{"compound": "GeSc₂Se₂Te₂", "space_group": "Imm2, #44", "method": "DFT (PBEsol)", "unit cell dimension a [Å]": 5.601, "length of lattice vector b [Å]": 5.693, "c [Å]": 11.14}
{"compound": "InGaAl2N4", "space_group": "Pm", "system": "neutral N vacancy (next to 3 Al and 1 Ga), 32-atom cell, from the pure elements", "method": "LAK", "remark": "doubtful: it includes the strain energy of another functional's geometry", "formation energy [eV]": 6.1}
{"compound": "titanium orthosilicate", "space_group": "Cmmm, #65", "method": "SevenNet-l3i5 (machine-learned potential)", "heat of formation [eV atom⁻¹]": -2.8}
{"compound": "L12 Fe3Pt", "space_group": "Pm-3m", "system": "(111) surface, 6.4 Å film", "method": "DFT (PBEsol)", "work function φ [eV]": 5.0}
{"compound": "Li₂SO", "space_group": "P6₃mc, #186", "method": "DFT (PBEsol)", "heat of formation [eV atom⁻¹]": -1.2}
{"compound": "TiSnSi2O8", "space_group": "P3", "method": "rigid-ion Morse (force field)", "remark": "doubtful: the cell and its end members may not have kept one structure", "mixing energy relative to TiSiO₄ and SnSiO₄ in the P321 structure [meV per atom]": -1.084}
{"compound": "Nb2O5", "space_group": "Pmmn", "method": "DFT (PBEsol)", "mean atomic volume [Å3/atom]": 14, "experiment": "Nb2O5 (C2/c): volume = 11.91 Å³/atom (diffraction)"}
{"compound": "Sr2HfSnO6", "space_group": "I4/m", "system": "(100) surface, 8.7 Å film", "method": "DFT (r2SCAN)", "surface energy [J m-2]": 1.4}